Computed values

## Hf3TiO8 in P-43m
the Bethe-Salpeter equation (on r2SCAN's bands) results
lowest singlet exciton binding energy from the Bethe–Salpeter equation: 0.909 eV
energy of the first bright exciton relative to the lowest singlet exciton: 58 meV
total oscillator strength density of the lowest-lying bright exciton: 0.56 per nm³
first bright exciton's oscillator strength in its most strongly absorbed polarisation: 0.6 per nm³
E(S_1) − E(T_1): 81.9 meV

## AuFe in P4/mmm, tetragonal
r2SCAN results
modulus of rigidity: 50 GPa
Young's modulus E: 135 GPa

## AlHTe in I4_122, tetragonal
HSE06 results
theoretical smallest direct band-gap energy E_g,dir: 1.80 eV

## BaGaSn in P-6m2
the RPA on formation and cohesion (on PBEsol's orbitals) results
remark: from white Sn
ACFDT-RPA formation energy: -0.66 eV per atom

## SrBe2P2O8 in R3, rhombohedral
HSE06 results
theoretical smallest direct band-gap energy E_g,dir: 6.53 eV

## FeScGe in P-62m, hexagonal
PBE results
modulus of rigidity: 61 GPa
Young's modulus E: 151 GPa

## SiNBr in Pca21
HSE06 results
theoretical VBM–CBM gap: 5.75 eV

## monoclinic Ga2S3
r2SCAN+rVV10 results
net magnetization: 0.00 μ_B/atom

## Tl2PdSr in Cmcm, orthorhombic
r2SCAN+rVV10 results
ΔH_f: -0.50 eV per atom

## IrPd2Sb in Fm-3m, cubic
r2SCAN results
ΔH_f: 0.09 eV per atom

## SnNiSbAs in P-1, triclinic
r2SCAN results
net magnetization: 0.00 μ_B/atom

## CsCl-type AgF
HSE06 results
volume: 13.7 Å3/atom
lab value: AgF (Fm-3m): volume 14.89 Å³/atom (diffraction)

## MnCoBa2O6 in Pmma, orthorhombic
r2SCAN+U results
theoretical smallest direct band-gap energy E_g,dir: 1.58 eV

## MoMn2Cl7 in P1, triclinic
HSE06 results
E_g^HSE06: 3.24 eV

## Cs2NbOCl4F in I4mm
r2SCANh results
volume: 29.0 Å3/atom

## Fe2BaCsO3N in P-1, triclinic
r2SCAN results
volume: 17.3 Å3/atom

## LiVPO4F2 in P-1, triclinic
r2SCAN+U results
remark: the magnetic order is undecided
largest atomic magnetic moment: 0.80 μB
μ_0M: 0.09 T
energy advantage of parallel spin alignment over the best alternative arrangement: 0.0 meV per magnetic atom

## ordered W0.5Mo0.5O2 in Cmmm, orthorhombic
r2SCAN+U results
volume: 11.8 Å3/atom

## NbCrO4 in Cmmm, orthorhombic
r2SCAN+U results
ΔH_f: -2.73 eV per atom

## AlYF6 in Imma, orthorhombic
PBE results
volume: 19.6 Å3/atom

## VBr3 in P-1, triclinic
r2SCAN+U results
theoretical smallest direct band-gap energy E_g,dir: 1.10 eV

## KXeTeF7 in Cmcm
HSE06 results
theoretical smallest direct band-gap energy E_g,dir: 3.83 eV

## FeCsO2 in Ima2, orthorhombic
r2SCAN linear response, mean field results
molecular-field Néel point from a linear-response calculation: 1638 K

## AlB2-type NbB2 in P6/mmm, no spin
r2SCAN results
ΔH_f: -0.75 eV per atom
lab value: NbB2 (P6/mmm): formation enthalpy -0.867 eV/atom (298 K)

## K3NaAlH6 in P-3m1
r2SCAN results
mass density: 1.33 g cm⁻³
signed distance to the hull of all other phases (positive above): 49 meV per atom
cohesive energy: 2.20 eV per atom

## Fe2Sr3O5Cl2 in I4/mmm, tetragonal
r2SCAN results
modulus of rigidity: 44 GPa
Young's modulus E: 109 GPa

## IrRbO2 in R-3m, rhombohedral
r2SCAN results
volume: 13.8 Å3/atom

## PdNiRb2F6 in P4/mmm, tetragonal, double counting: following, kelvin: 600
PBEsol+DMFT at 600 K, paramagnetic results
PM-state E_gap (DMFT): 4.0 eV
largest screened local moment along one axis from paramagnetic DMFT: 1.9 μB
largest DMFT instantaneous on-site magnetic moment (z component): 1.95 μB

## Ca2MnTiO6 in P21/c
r2SCAN+U results
largest atomic magnetic moment: 2.55 μB
μ_0M: 0.00 T
energy advantage of parallel spin alignment over the best alternative arrangement: -10 meV per magnetic atom

## TlMgVO4 in R3
r2SCAN results
net magnetization: 0.00 μ_B/atom

## W3Re in Pm-3n
r2SCAN results
volume: 15.8 Å3/atom

## ordered Ge0.5Si0.5O2 in I-4, tetragonal
HSE06 results
ΔH_f: -2.30 eV per atom